Task: estimate the HSE06@PBE result for a neutral Se-on-Te antisite defect (Se_Te) in TeSe2 (P4_32_12) (24-atom cell).
Answer: calculated widest gap near the Fermi level 0.922 eV and calculated gap between filled and empty levels 0.922 eV

Q: What does DFT-HSE06 give for AlGa4As5 (Cm)?
A: The calculated widest gap near the Fermi level is 1.374 eV and the calculated gap between filled and empty levels is 1.374 eV.
Experimentally, Al0.2Ga0.8As (alloy, F-43m) has a band gap of 1.7 eV (film, host layers of quantum well solar cell).

Q: What does HSE06@PBE give for a N-for-O substitution (N_O) (site 1 of 2) in GeSiO4 (C222_1) (6.25% N) (remark: doubtful)?
A: The calculated widest gap near the Fermi level is 3.047 eV.

Task: estimate the r2SCAN0 result for a neutral Li-site vacancy (V_Li) (site 1 of 4) in Mn3Nb3Li4Te2O16 (Cm) (28-atom cell) (remark: not the ground state).
Answer: calculated widest gap near the Fermi level 3.308 eV, calculated gap between filled and empty levels 3.308 eV, net spin moment of the cell 15 μB and largest spin moment on one atom 4.578 μB

Q: What does DFT-PBE give for willemite-II silicon nitride (I-43d)?
A: The calculated widest gap near the Fermi level is 4.160 eV and the calculated gap between filled and empty levels is 4.160 eV.
Experimentally, Si3N4 (amorphous) has a band gap of 5.0 eV (approximate value).

Task: estimate the WC result for a Ga-for-Cd substitution (Ga_Cd) in CdCaSSe (Pmm2) (25% Ga).
Answer: calculated widest gap near the Fermi level 1.056 eV and calculated gap between filled and empty levels 0.000 eV

Q: What does DFT-HSE06 give for a Sb-for-Se substitution (Sb_Se) (site 3 of 4) in Ga3InSe4 (P3m1) (under -1% of biaxial strain in the (0001) plane, 6.25% Sb)?
A: The calculated widest gap near the Fermi level is 0.969 eV and the calculated gap between filled and empty levels is 0.000 eV.

Task: estimate the DFT-r2SCAN result for Sn2S3Se (Imm2).
Answer: calculated widest gap near the Fermi level 0.989 eV and calculated gap between filled and empty levels 0.989 eV

Q: What does HSEsol give for Zn2MgO3 (R3)?
A: The calculated widest gap near the Fermi level is 3.160 eV and the calculated gap between filled and empty levels is 3.160 eV.
As measured, Zn2MgO3 (alloy, P63mc) has a band gap of 3.99 eV (film, optical transmission).

Q: What does PBE+D3 give for a neutral In-site vacancy (V_In) (site 2 of 2) in Al3In2As5 (Cm) (30-atom cell)?
A: The calculated widest gap near the Fermi level is 0.401 eV and the calculated gap between filled and empty levels is 0.000 eV.

Task: estimate the DFT-HSE06 result for calcium chloride (CaCl2) (Fm-3m).
Answer: calculated widest gap near the Fermi level 6.318 eV and calculated gap between filled and empty levels 6.318 eV
Measurements on CaCl2 (Pnnm) find a band gap of 10.5 eV (single crystal, XPS and quantum yield).

Task: estimate the DFT (LDA) result for a Bi-for-Mg substitution (Bi_Mg) in periclase (magnesium oxide) (3.7% Bi).
Answer: calculated widest gap near the Fermi level 3.522 eV and calculated gap between filled and empty levels 0.000 eV
In the lab, undoped MgO (Fm-3m) shows a band gap of 7.8 eV (direct).

Q: What does DFT-HSE06 give for a Cu-for-Zn substitution (Cu_Zn) in ZnMg2O3 (P-3m1) (1 in 6)?
A: The calculated widest gap near the Fermi level is 3.260 eV, the calculated gap between filled and empty levels is 3.260 eV, the net spin moment of the cell is 1 μB and the largest spin moment on one atom is 0.759 μB.

Q: What does DFT-r2SCAN give for a neutral In-site vacancy (V_In) in wolframite indium tantalate (P2/c) (24-atom cell)?
A: The calculated widest gap near the Fermi level is 3.221 eV and the calculated gap between filled and empty levels is 0.000 eV.

Task: estimate the HSEsol result for Zn2Mn3O8 (P63mc).
Answer: calculated widest gap near the Fermi level 2.650 eV, calculated gap between filled and empty levels 2.650 eV and largest spin moment on one atom 3.022 μB

Task: estimate the DFT-PBE result for Ge3Si3N8 (P-6).
Answer: calculated widest gap near the Fermi level 3.252 eV and calculated gap between filled and empty levels 3.252 eV

Task: estimate the DFT-r2SCAN result for Ga2InSc3N6 (P3m1).
Answer: calculated widest gap near the Fermi level 1.482 eV and calculated gap between filled and empty levels 1.482 eV

Task: estimate the DFT-PBEsol result for In3AlO6 (R3).
Answer: calculated widest gap near the Fermi level 1.411 eV and calculated gap between filled and empty levels 1.411 eV

Task: estimate the HSE06@PBE result for AlGaN2 (Cm).
Answer: calculated widest gap near the Fermi level 4.106 eV and calculated gap between filled and empty levels 4.106 eV

Q: What does DFT (LDA) give for a neutral Zr-site vacancy (V_Zr) (site 1 of 2) in Zr3HfO8 (P-4m2) (48-atom cell)?
A: The calculated widest gap near the Fermi level is 3.385 eV and the calculated gap between filled and empty levels is 0.027 eV.

Task: estimate the revTPSS result for Zn2SSe (R3m).
Answer: calculated widest gap near the Fermi level 1.713 eV and calculated gap between filled and empty levels 1.713 eV

Task: estimate the DFT-HSE06 result for an O-for-F substitution (O_F) in CaFCl (P4/nmm) (under +0.75% of biaxial strain in the (001) plane, 25% O).
Answer: calculated widest gap near the Fermi level 4.881 eV, calculated gap between filled and empty levels 2.121 eV, net spin moment of the cell 1 μB and largest spin moment on one atom 0.666 μB

Q: What does DFT-PBEsol give for NbN (I41md)?
A: The calculated widest gap near the Fermi level is 0.287 eV and the calculated gap between filled and empty levels is 0.287 eV.
As measured, NbN (δ, cubic, Fm-3m) has a band gap of 0 eV (a metal, no gap).

Task: estimate the B3LYP result for WHfO5 (Pmm2).
Answer: calculated widest gap near the Fermi level 1.339 eV and calculated gap between filled and empty levels 1.339 eV